Calculated properties

## CdTeMoO6 [P-42_1m], ultrathin sheet, 1 monolayer
HSE06@PBE results
ionisation energy: 8.87 eV

## wurtzite CdSe [P63mc], (11-20) surface, 4.3 Å film
DFT-PBE results
ionisation energy: 5.86 eV
observed: CdSe (P63mc): ionisation energy 6.62 eV (photoemission)

## Ba2SnPbO6, film, in (100) orientation,, ~9 Å thick, outermost O replaced by S
HSEsol results
ionisation energy: 7.29 eV

## ordered Mg0.5Zn0.5O [R3m], (11-20) face, t_film = 4.8 Å
DFT-PBEsol results
ionisation energy: 5.56 eV

## ScAlAs2 [R-3m], (11-20) face, t_film = 3.8 Å
DFT-PBE results
ionisation energy: 4.81 eV

## ZrSSe [P3m1], ultrathin sheet, 2L
vdW-DF-C09 results
remark: doubtful
ionisation energy: 5.62 eV

## Zr3TeS5, ultrathin sheet
DFT-PBEsol results
ionisation energy: 5.83 eV

## β-zirconium nitride bromide, ultrathin sheet, 1 monolayer
PBE+D3(BJ) results
ionisation energy: 6.27 eV

## RbGaF4, film, in (100) orientation,, slab thickness of about 7 Å, surface indexed in the ordered cell
DFT-PBE results
ionisation energy: 8.54 eV

## ScInN2, (110) film, about 9 Å thick ({100} on the underlying cubic axes)
DFT-r2SCAN results
ionisation energy: 3.86 eV

## zinc oxide (ZnO), film, in (10-10) orientation,, thickness ≈ 14 Å
HSE06@PBE results
ionisation energy: 7.33 eV

## rutile germania [P4_2/mnm], (1 1 0) face, t_film = 15.6 Å
DFT-PBE results
ionisation energy: 7.76 eV

## Li3GaAl2O6 [C2/m], (1 0 0) face, t_film = 8.7 Å
DFT (LDA) results
ionisation energy: 5.38 eV

## BeZn2SSe2 [P3m1], (11-20) surface, 5.7 Å film
PBEsol+D3(BJ) results
ionisation energy: 5.93 eV

## antifluorite lithium sulfide [Fm-3m], (1 1 0) face, t_film = 4.0 Å
WC results
ionisation energy: 5.32 eV

## beta-silicon nitride, (0001) face, t_film = 5.9 Å
DFT-HSE06 results
ionisation energy: 7.01 eV

## zinc metastannate (ZnSnO3) [C2/m], (0 0 1) face, t_film = 18.0 Å
DFT-PBE results
ionisation energy: 7.58 eV

## lithium aluminium hydride (LiAlH4) [P-43m], (1 1 0) face, t_film = 5.7 Å
DFT-HSE06 results
ionisation energy: 7.89 eV

## ScCdInO4 [R3m], (11-20) face, t_film = 8.5 Å
DFT-PBEsol results
ionisation energy: 5.43 eV

## Zn3SeTe2 [P3m1], (11-20) face, t_film = 4.2 Å
RPBE results
ionisation energy: 5.33 eV

## ε-iron monosilicide, (0 0 1) face, t_film = 4.4 Å
DFT-PBE results
remark: doubtful
ionisation energy: 4.72 eV

## InGaSSe [R3m], ultrathin sheet, 3L
PBE+D3 results
remark: doubtful
ionisation energy: 4.83 eV

## ordered Ba0.2Sr0.8O [Immm], (0 1 0) face, t_film = 5.2 Å
DFT-PBE results
ionisation energy: 3.26 eV

## GaAl3Sb4 [R3m], (11-20) surface, 4.4 Å film
BLYP+D3 results
ionisation energy: 4.58 eV